Calculated properties

Task: estimate the GGA-PBEsol result for Cu3TaS3Te [R3m, No. 160].
Answer: bulk elastic modulus 45 GPa

Q: What does TM give for Nb4GaC3 [P63/mmc, No. 194]?
A: The near-Fermi-level density of states (DOS, window half-width ≈ 0.4 eV) is 0.314 states/eV per atom.

Q: What does r²SCAN give for SrCd5Bi4 [P-3m1, No. 164] (+1% uniaxial strain along [11-20])?
A: The lattice constant a is 4.750 Å, the unit-cell edge length c is 15.81 Å, the density ρ is 7.922 g/cc, the nearest-neighbor distance averaged over all atoms is 3.047 Å, the d_min(Cd–first shell) is 2.973 Å and the maximum first-shell bond length around cadmium is 3.374 Å.

Task: estimate the LDA result for alpha-carbon tetrafluoride (at 1 GPa).
Answer: volume per atom 9.5 Å3/atom
Experimentally, CF4 (C2/c) at ambient pressure has a volume of 13.32 Å³/atom (diffraction).

Q: What does GAM give for HfV3In2C2 [P3m1, No. 156] (remark: doubtful: it includes the strain energy of another functional's geometry)?
A: The ΔEf is -0.13 eV/atom.

Q: What does r²SCAN give for Cu3Au-type PtCu3 (remark: without LO-TO splitting)?
A: The ω_max(Γ) is 237 cm⁻¹.

Q: What does HSE give for Ba2Mg2Sb3 [C2/m, No. 12] (+1% uniaxial strain along [001], other dimensions held)?
A: The nearest-neighbor distance averaged over all atoms is 3.059 Å, the d_min(Mg–first shell) is 2.830 Å and the maximum first-shell bond length around magnesium is 3.036 Å.

Task: estimate the r²SCAN+rVV10 result for TaNiB [Cmcm, No. 63] (at 8 GPa).
Answer: volume per atom 10.6 Å3/atom

Task: estimate the LDA result for carbon disulfide [P42/mnm, No. 136].
Answer: volume per atom 23.0 Å3/atom

Task: estimate the HSE result for Ce2FeNiN [P4/mmm, No. 123].
Answer: near-Fermi-level density of states (DOS, window half-width ≈ 0.2 eV) 0.887 states/eV per atom, c11 195.4 GPa, c12 88.51 GPa, c13 97.45 GPa, c33 340.6 GPa and c44 -1.87 GPa

Task: estimate the r²SCAN result for VNi3Se4 [Imm2, No. 44].
Answer: volume per atom 19.3 Å3/atom

Q: What does BEEF-vdW give for CrPt4CoP [P4/mmm]?
A: The near-Fermi-level density of states (DOS, window half-width ≈ 0.2 eV) is 1.038 states/eV per atom, the DOS spin polarization near EF is 44.94 % and the largest on-site spin moment is 2.759 μB.

Q: What does WC give for Ba3PbS4 [P4/mmm, No. 123]?
A: The mh* (harmonic average over directions) is 0.331 mₑ.

Task: estimate the GGA-PBEsol result for Mg2BiSbN4 [Pmn21, No. 31].
Answer: me* 0.58 mₑ

Q: What does MACE-MPA-0 (machine-learned potential) give for CdAl4As2P2S [Pm, No. 6] (-0.75% biaxial strain in the (001) plane)?
A: The strain energy per atom is 1.248 meV per atom and the mean in-plane stress σ∥ (positive = tensile) is -1.186 GPa.

Q: What does PBEsol+U give for CsCrSO6 [P312] (spins parallel)?
A: The net magnetic moment μ is 0.11 Bohr magnetons per atom.

Q: What does HSE give for K2LiScBr6 [I4/m, No. 87] (+0.75% biaxial strain in the (001) plane)?
A: The computed E_gap is 4.55 eV.

Task: estimate the r²SCAN result for Nb2RuIrO8 [Imm2] (+1% biaxial strain in the (001) plane).
Answer: largest on-site spin moment 0.726 μB, strain energy per atom 2.465 meV per atom and mean in-plane stress σ∥ (positive = tensile) 3.764 GPa

Q: What does N12 give for CH4N2Se [P21212, No. 18] (at 1 GPa)?
A: The computed direct band gap is 3.100 eV.

Task: estimate the v2-sregTM result for TiTa4W5 [P4/mmm].
Answer: computed E_gap 0.00 eV

Task: estimate the GGA-PBEsol result for Fe5RhPd2 [I4/mmm, No. 139].
Answer: near-Fermi-level density of states (DOS, window half-width ≈ 0.2 eV) 1.081 states/eV per atom, DOS spin polarization near EF -53.13 % and largest on-site spin moment 2.853 μB

Task: estimate the r²SCAN result for MgAu4P2 [P42/mnm, No. 136].
Answer: near-Fermi-level density of states (DOS, window half-width ≈ 0.4 eV) 0.153 states/eV per atom

Q: What does GGA-PBEsol give for Zr2GeC MAX phase (+0.75% biaxial strain in the (0001) plane)?
A: The volume per atom is 16.3 Å3/atom.

Q: What does GGA-PBEsol give for InCuTiCl6 [P312, No. 149] (+1.5% biaxial strain in the (0001) plane)?
A: The computed direct band gap is 0.380 eV.